Calculated properties

* LaYN<sub>2</sub> in P4/mmm: PET-MAD-S 1.6 (machine-learned potential) V/N 16 Å^3/atom
* Sb<sub>2</sub>Te<sub>3</sub> in R-3m, -0.75% axial strain in the [11-20] direction: PBE+D3(BJ) V/N 31 Å^3/atom [expt.: unstrained Sb2Te3 (R-3m): volume = 31.97 Å³/atom (302 K, diffraction)]
* sellaite (MgF<sub>2</sub>): DFT-r2SCAN V/N 11 Å^3/atom [expt.: volume = 10.87 Å³/atom (diffraction)]
* SiGe in P63/mmc: DFT-PBEsol V/N 18 Å^3/atom